First-principles data

Ni3Fe (Pmmn) by EAM (force field) → V/N 10.5 Å³ per atom [observed: Ni3Fe (Pm-3m): volume 11.14 Å³/atom (diffraction)]
CrSiTe₃ (R3̄, No. 148) by rev-vdW-DF2 → magnetic moment 0.60 μB per atom [observed: saturation moment per atom 0.572 μB (single crystal, 2 K, SQUID magnetometry)]
AlCuO₂ (R3m, No. 160) by DFT-PBEsol → minimum optical phonon frequency ω_min at the Γ point (imaginary modes negative) 57.58 cm-1
Er2CoC4 (Ibam) by DFT-PBE → V/N 12.6 Å³ per atom